Computed values

Crystal & Symmetry & Method & Result & lab value \\
\hline
BaB$_3$O$_5$Cl & P$\bar{4}$2$_1$m & r2SCAN meta-GGA & formation energy per atom -2.69 eV/atom & - \\
RbBr3 & Pnma & r2SCAN meta-GGA & formation energy per atom -1.06 eV/atom & formation enthalpy = -100 kcal/mol (298 K) \\
Zn$_3$Sr$_2$BaSi$_3$ & P$\bar{6}$m2 & r2SCAN meta-GGA & calculated E$_{gap}$ 0.00 eV & - \\
Mn$_2$O$_3$ (manganic oxide) & C2/c & r²SCAN+rVV10 & volume per atom 10.1 Å³/atom & Mn2O3 (Ia-3): volume = 10.43 Å³/atom (diffraction) \\